rhombohedral LaAlO3 by HSE06 → theoretical band gap 5.48 eV; vs observed: band gap = 5.6 eV (single crystal, optical measurement)
Zn4V2O9 (space group No. 4) by HSE06 → theoretical band gap 3.99 eV
Y3MgRh4 (space group No. 166) by r2SCAN → theoretical band gap 0.00 eV
GaSn2Sb (space group I-42d) by r2SCAN+rVV10 → theoretical band gap 0.00 eV
Y2Cu2Hg (space group No. 65) by r2SCAN → theoretical band gap 0.00 eV
AgMg2InTe4 (space group I-42m) by HSE06 → theoretical band gap 2.06 eV
Sn2OF5 (space group No. 12) by HSE06 → theoretical band gap 3.27 eV
chalcopyrite ZnGeAs2 (space group I-42d) by HSE06 → theoretical band gap 0.98 eV; vs observed: band gap = 1.15 eV
La2SiP (space group No. 12) by HSE06 → theoretical band gap 0.00 eV
NaNdFeWO6 (space group No. 4) by r2SCAN (remark: 4f levels left out) → theoretical band gap 0.14 eV
Y6Pt2C (space group C2/m) by HSE06 → theoretical band gap 0.00 eV
HfTiZnN (space group No. 186) by r2SCAN → theoretical band gap 0.00 eV
Sc5GeS5 (space group No. 12) by r2SCAN+rVV10 → theoretical band gap 0.00 eV
AgAl3As2Te2 (space group No. 115) by HSE06 → theoretical band gap 1.53 eV
Ag2ZnSiO4 (space group No. 7) by r2SCANh → theoretical band gap 1.92 eV
CdZn2Se3 (space group Cc) by G0W0 with spin-orbit coupling → theoretical band gap 2.18 eV